Computed values

| crystal | space group | case | method | remark | result | measured |
|---|---|---|---|---|---|---|
| SnSi2O6 | C2 | -0.8% biaxial strain in the (001) plane | DFT-PBE | - | CBM effective mass 0.58 m0 | - |
| trigonal AlCa4Ga3H4Si4 | P3m1 | - | MACE-MPA-0 (machine-learned potential) | without LO-TO splitting | ω_max(Γ) 1206 cm^-1 | - |
| monoclinic K2NbO6Ta | Pm | - | r2SCAN+D3(BJ)-ATM | - | atomic volume 12.8 Å³/atom | - |
| orthorhombic VW2 | Fmmm | +1.6% biaxial strain in the (001) plane, other dimensions held | DFT-PBEsol | - | calculated electronic band gap 0.00 eV | - |
| hexagonal boron nitride | - | +2% uniaxial strain along [11-20] | DFT-r2SCAN | - | CBM effective mass 0.55 m0 | - |
| rhombohedral As3PSn6 | R-3m | at 2 GPa | DFT (LDA) | doubtful | mean density of states in a window of roughly ±0.2 eV centred on EF 0.296 states/eV per atom | - |
| 3C-silicon carbide | - | +3.6% uniaxial strain along [110] | non-SCC DFTB (tight binding) | - | atomic volume 10.8 Å³/atom | unstrained SiC (F-43m): volume 10.35 Å³/atom (diffraction) |
| Ti12In2TlSn | P-6m2 | - | DFT-r2SCAN | - | atomic volume 18.0 Å³/atom | - |
| AgInTe2 | R3m | - | PBE+D3 | - | mean density of states in a window of roughly ±0.2 eV centred on EF 0.178 states/eV per atom; average band velocity magnitude at EF 3.509 10⁵ m/s | - |
| WRe | Cmmm | - | DFT-PBE | without LO-TO splitting | ω_max(Γ) 199 cm^-1 | - |
| Mg2SSe | P-4m2 | -2% biaxial strain in the (001) plane | r2SCAN+rVV10 | - | atomic volume 23.8 Å³/atom | - |
| BiSbSeTe2 | - | two-dimensional (2D) nanosheet | DFT-PBE | - | CBM effective mass 0.10 m0 | - |
| orthorhombic Fe2NiPt | Pmmm | +1% biaxial strain in the (001) plane | DFT-PBEsol | - | net magnetic moment μ 1.61 μ_B/atom | - |
| orthorhombic Lu2NbO8Ta | Immm | +2.4% uniaxial strain along [001], other dimensions held | DFT-r2SCAN | doubtful | CBM effective mass 1.11 m0 | - |
| rhombohedral N5Nb4Ta | R-3m | - | PET-OMat-S (machine-learned potential) | - | C44 148.4 GPa | - |
| KLaTe2 | R-3m | - | HSE06@PBE | - | calculated electronic band gap 2.27 eV | - |